{"compound": "GeAs2S2Te2", "space_group": "I-4m2", "method": "SevenNet-0 (machine-learned potential)", "formation energy per atom [eV/atom]": 0.10}
{"compound": "monoclinic ordered IrGe₀.₂₅Si₀.₇₅", "space_group": "Pm, #6", "method": "PET-OMat-S (machine-learned potential)", "mean atomic volume [Å³ per atom]": 14.9}
{"compound": "TaSSe", "system": "sheet", "method": "DFT (r2SCAN)", "remark": "doubtful", "workfunction [eV]": 5.07}
{"compound": "Ni3Ag3Sn2", "space_group": "Pmm2", "method": "DFT (PBEsol)", "formation energy per atom [eV/atom]": 0.02}
{"compound": "orthorhombic MgPbO₂", "space_group": "Amm2, #38", "method": "rev-vdW-DF2", "mean atomic volume [Å³ per atom]": 14.4}
{"compound": "tetragonal BaCa₂PAs", "space_group": "P4mm, #99", "system": "under biaxial strain of +1.6% in the (100) plane", "method": "HSE06@PBE", "calculated smallest direct gap [eV]": 2.370}
{"compound": "In₄Ga₂Se₅S", "system": "two-dimensional crystal", "method": "PBE0@PBE", "calculated band gap [eV]": 3.18}
{"compound": "Cd6S3SeTe2", "space_group": "P3m1", "system": "+3% biaxial strain in the (11-20) plane, other dimensions held", "method": "Stillinger-Weber (force field)", "E_strained − E_unstrained [meV per atom]": 18.98, "mean biaxial stress (tension positive) [GPa]": 3.412}
{"compound": "tetragonal Sr₂NbSnO₆", "space_group": "P4/mmm, #123", "method": "DFT (PBE)", "formation energy per atom [eV/atom]": -2.44}
{"compound": "NdOBr", "space_group": "Cmme", "system": "+1.5% uniaxial strain along [100]", "method": "DFT (r2SCAN)", "net magnetic moment μ [μB per atom]": 0.00}
{"compound": "tetragonal HfO₂ (hafnium oxide)", "space_group": "I4₁/amd, #141", "system": "keeping the TiO₂ lattice", "measured": "unstrained HfO2 (monoclinic, P21/c): smallest direct gap = 5.61 eV (powder, 300 K, diffuse reflectance)", "method": "DFT (LDA)", "calculated smallest direct gap [eV]": 4.355}
{"compound": "monoclinic HfZr₂SnS₈", "space_group": "C2/m, #12", "method": "PET-OMAD-S (machine-learned potential)", "remark": "without LO-TO splitting", "top zone-centre optical mode [cm-1]": 320}
{"compound": "monoclinic Pb₄SSeTe₂", "space_group": "Pm, #6", "method": "hybrid DFT (HSE06)", "calculated smallest direct gap [eV]": 0.865}
{"compound": "trigonal Sr₂CaO₃", "space_group": "P3̄m1, #164", "system": "under biaxial strain of +1.2% in the (0001) plane", "method": "revPBE+D3", "E_strained − E_unstrained [meV per atom]": 2.654, "mean biaxial stress (tension positive) [GPa]": 2.153}
{"compound": "trigonal Mg₃Li₂Au", "space_group": "P3̄m1, #164", "system": "under biaxial strain of +0.75% in the (101̄0) plane", "method": "DFT (PBEsol)", "density of states N(E) averaged over approximately EF ± 0.2 eV [states/eV per atom]": 0.341, "E_strained − E_unstrained [meV per atom]": 0.510, "mean biaxial stress (tension positive) [GPa]": 0.748}
{"compound": "Sr2NiTeO6", "space_group": "I4/m", "system": "-0.5% uniaxial strain along [001]", "measured": "unstrained Sr2NiTeO6 (monoclinic distorted perovskite, C2/m): density = 6.15 g/cm³ (X-ray density, X-ray diffraction)", "method": "DFT (r2SCAN)", "remark": "not the ground state", "cell length a [angstrom]": 5.558, "lattice parameter c [angstrom]": 7.993, "crystal density [g/cm^3]": 6.154, "average nearest-neighbor distance [angstrom]": 2.070, "minimum first-shell coordination distance d_min of Sr [angstrom]": 2.590, "maximum distance from Sr to its first-shell neighbors [angstrom]": 2.780}